First-principles data

SevenNet-l3i5+D3(BJ) (machine-learned potential) run on lead hafnium oxide in #99 finished: formation energy from the elements = -2.63 eV per atom
PBE run on NbWSe4 in #187 finished: density of states within about 0.4 eV of the Fermi energy = 0.396 states/eV per atom
PBE+D3(BJ) run on tin(IV) sulfide, freestanding sheet finished: E_vac − E_VBM = 6.75 eV
MS2 run on CsSnIClBr in #47, (1,1) superlattice finished: conduction-band effective mass = 0.07 m_0
PBE run on MnFePtNi in #99 (remark: doubtful: it includes the strain energy of another functional's geometry) finished: formation energy from the elements = -0.09 eV per atom
PBE+D3(BJ) run on BiSbSTe2, freestanding sheet, bilayer, one layer rotated by 180°, Te directly above S finished: bilayer E_bind per unit area = 0.409 J m-2
SevenNet-0+D3(BJ) (machine-learned potential) run on bismuth(III) telluride, freestanding sheet, bilayer, 0° twist, Te over deeper-lying Te finished: bilayer E_bind per unit area = 0.409 J m-2
PBE run on TaCrP2 in #44 finished: cell volume per atom = 14.4 A^3/atom
PBE run on Hf2MoWN4 in P-6m2, 1 + 1 superlattice finished: formation energy from the elements = -0.81 eV per atom
HSE03 run on Sc2SeTe2, sheet, two layers, turned 180°, Te over Se (remark: doubtful) finished: E_vac − E_VBM = 5.62 eV
PBE run on Ti5Nb in #8 finished: formation energy from the elements = 0.05 eV per atom
PBEsol run on Mg3Sb2P4 in #215 finished: density of states within about 0.4 eV of the Fermi energy = 0.251 states/eV per atom
PBE run on ZrNbC2 in P4/mmm finished: crystallographic density D_x = 7.148 g cm⁻³, mean distance to the closest neighbouring atom = 2.285 angstrom, unit-cell parameter a = 3.252 angstrom, c lattice constant = 4.571 angstrom, average distance from C to its 6 nearest neighbors = 2.295 angstrom
rev-vdW-DF2 run on PbSb2Te4, freestanding sheet, bilayer, parallel stacking, Te over Sb finished: E_vac − E_CBM = 4.51 eV
PW91 run on Pd2GeSi in Pmn21 finished: cell volume per atom = 16.0 A^3/atom
PBEsol run on Zn4TeSeS2 in #8, (1,1) superlattice finished: conduction-band effective mass = 0.13 m_0
PBEsol run on HgZnSiSe4 in #82 finished: conduction-band effective mass = 0.13 m_0
LDA run on MgCdSi2As2P2 in #5, (1,1) superlattice finished: conduction-band effective mass = 0.45 m_0
GFN1-xTB (tight binding) run on wurtzite aluminium arsenide finished: G_Hill = 27.43 GPa, Hill-averaged Young's modulus = 72.43 GPa, elastic modulus C11 = 106.2 GPa, elastic modulus C12 = 54.30 GPa, elastic modulus C13 = 37.62 GPa, elastic modulus C33 = 134.2 GPa [experiment: AlAs (F-43m): shear modulus 44 GPa, Young's modulus 116 GPa]
LDA+SOC run on WSSe, freestanding sheet (remark: doubtful: it includes the strain energy of another functional's geometry) finished: formation energy from the elements = -0.73 eV per atom
PET-OMAD-S (machine-learned potential) run on TiNbCuRuAl4 in #115, (2,2) superlattice finished: bulk modulus K = 134 GPa
PBEsol run on LaYO3 in P3m1, 1 + 1 superlattice finished: crystallographic density D_x = 6.263 g cm⁻³, mean distance to the closest neighbouring atom = 2.308 angstrom, unit-cell parameter a = 3.779 angstrom, c lattice constant = 5.913 angstrom, average distance from La to its 7 nearest neighbors = 2.468 angstrom, average distance from Y to its 7 nearest neighbors = 2.411 angstrom
LDA run on TaNbN2 in #44, (1,1) superlattice finished: conduction-band effective mass = 0.46 m_0
PBE run on Cd3SSeTe in #8 finished: conduction-band effective mass = 0.06 m_0
PBE+D2 run on molybdenum(IV) selenide, freestanding sheet, bilayer, 180° twist, Se on top of Se finished: E_vac − E_CBM = 3.89 eV
PBEsol run on HfZrSiGeO8 in #3, (2,2) superlattice finished: crystallographic density D_x = 6.895 g cm⁻³, mean distance to the closest neighbouring atom = 1.788 angstrom, unit-cell parameter a = 4.791 angstrom, length of lattice vector b = 10.46 angstrom, c lattice constant = 4.792 angstrom, ∠(a, c) of the conventional cell = 90.00 °
PBE run on LaCoNiGe2 in #123, (2,2) superlattice (remark: doubtful) finished: unit-cell parameter a = 4.177 angstrom, c lattice constant = 20.09 angstrom
PBE run on Pb2Sn2SeSTe2 in #6, (1,1) superlattice finished: average distance from S to its 6 nearest neighbors = 3.032 angstrom, average distance from Se to its 6 nearest neighbors = 3.075 angstrom
PBE run on CuGaSeS in #24, (1,1) superlattice finished: calculated energy band gap = 0.32 eV [experiment: CuGaSeS (I-42d): band gap 2.08 eV (experimental value quoted from Samanta)]
PBEsol run on Co2Pt2CuNi in #31, (2,2) superlattice finished: crystallographic density D_x = 14.21 g cm⁻³, mean distance to the closest neighbouring atom = 2.539 angstrom, unit-cell parameter a = 2.638 angstrom, length of lattice vector b = 7.194 angstrom, c lattice constant = 7.762 angstrom, average distance from Ni to its 12 nearest neighbors = 2.580 angstrom
PBE run on Ti2MoWCN in #44, (1,1) superlattice finished: formation energy from the elements = -0.60 eV per atom
MACE-MPA-0 (machine-learned potential) run on HfZr2MoC4 in #8 finished: cell volume per atom = 12.9 A^3/atom